First-principles data

## CrF$_{6}$K (R-3, #148)
the RPA on the spins' coupling (on r2SCAN+U's orbitals) results
remark: too small to rank the orders
E$_{AFM}$ − E$_{FM}$ (RPA): -1 meV per magnetic atom

## HfN$_{2}$Ti$_{2}$ (R-3m, #166)
r2SCAN results
rigidity modulus: 141 GPa
modulus of elasticity: 349 GPa

## stannite CuInS$_{4}$Zn$_{2}$ (I-42m, #121)
AFQMC on cohesion (with the RPA's size correction) results
atomisation energy per atom calculated with AFQMC: 3.476 eV/atom
correlation share of E$_{coh}$: 41 %

## FeH$_{8}$Li$_{6}$ (Fm-3m, #225)
r2SCAN results
enthalpy of formation: -0.4 eV/atom

## Ti2SnC MAX phase (P63/mmc), (10-10) surface
r2SCAN results
work function Φ: 3.9 eV

## scheelite-type BaMoO$_{4}$ (I4$_{1}$/a, #88)
HSE06 results
calculated smallest direct gap: 5.59 eV
measured: optical gap 4.47 eV (scheelite, powder, ball-milled 30 min at 850 rpm, crystallite size 27 nm, UV-Vis absorption)

## Ca$_{2}$NbNdO$_{6}$ (Pc, #7)
HSE06 results
remark: 4f levels left out
calculated E$_{g}$: 5.3 eV

## CuInMg$_{2}$Se$_{4}$ (I-42m, #121)
HSE06 with spin-orbit coupling results
HSE06+SOC band gap: 1.82 eV
HSE06 valence-band split-off gap Δ$_{so}$: 0.225 eV
VBM spin splitting (HSE06): 0.000 meV
linear spin-splitting coefficient at the valence band maximum (HSE06): 0.09 eV Å
Rashba character of the spin texture around the valence band maximum in HSE06: 0.00 %
conduction-band-edge spin splitting calculated with HSE06: 0.000 meV

## RhSn4 (I41/acd)
r2SCAN results
enthalpy of formation: -0.2 eV/atom

## MoNaO$_{2}$ (R-3m, #166)
PBEsol+DMFT at 600 K results
percentage of magnetic-ion-derived states at the poorer edge of the DMFT gap E$_{g}$, reported as 0 if E$_{g}$ is zero or set by a wide band: 85 %

## BeCdGe$_{2}$P$_{4}$(121) surface (I-4, #82)
r2SCAN results
surface energy per unit area: 0.8 J m⁻²

## Cd5SeS4 (R3m)
HSE06+D3 results
magnetic moment: 0.0 Bohr magnetons per atom

## Mg2NbN3 (C2/c)
r2SCAN results
atomic volume: 12 Å3/atom

## Fe$_{3}$Ga$_{4}$Sc$_{2}$ (Fmmm, #69)
r2SCAN results
magnetic moment: 0.6 Bohr magnetons per atom

## AuRb$_{3}$Sn$_{4}$ (Pmmn, #59)
HSE06 results
calculated smallest direct gap: 1.21 eV
calculated energy gap including spin-orbit interaction: 0.95 eV

## HfN$_{5}$Zr$_{4}$(001) surface (I4/m, #87)
r2SCAN results
work function Φ: 2.1 eV

## BeO$_{4}$Se(110) surface (I-4, #82)
r2SCAN results
remark: may be polar
surface energy per unit area: 0.9 J m⁻²

## RbNa2BO3 (Pmmn)
r2SCAN results
atomic volume: 14 Å3/atom
measured: volume 13.81 Å³/atom (diffraction)

## C$_{4}$Ta$_{3}$Y(201) surface (Cmmm, #65)
r2SCAN results
work function Φ: 3.1 eV

## ZrWMo (Imma)
r2SCAN results
exothermicity of reaction with solid S: 3.35 eV per S atom
first-stage gravimetric S uptake capacity: 8.6 %

## VO(OH)2 (C2/c)
derived from the RPA on the spins' coupling (on r2SCAN+U's orbitals) results
remark: too small to rank the orders
energy gain of the best antiparallel spin arrangement over parallel alignment in the random phase approximation: 2 meV per magnetic atom

## SrBiO3 (P21/c)
PET-MAD corrected by r2SCAN results
abs(mean α$_{L}$) over 300–1200 K: 15.04 ×10⁻⁶ K⁻¹

## Ni$_{9}$Ti$_{2}$Zr (R-3m, #166)
r2SCAN results
magnetic moment: 0.0 Bohr magnetons per atom

## FeGe (P4/mmm, #123)
r2SCAN results
maximum local magnetic moment: 1.90 μ_B
saturation magnetic polarisation J$_{s}$: 0.00 T
absolute spin polarisation at the Fermi level: 0.00 %
ferromagnetic stabilization energy relative to the lowest competing magnetic order: -180 meV per magnetic atom
measured: FeGe (B20, P213): saturation moment per atom 0.5 μB (bulk, field-saturated helimagnet); FeGe (B35-type hexagonal kagome (CoSn type), P6/mmm): ordered moment 1.5 μB (single crystal, for Fe, neutron scattering)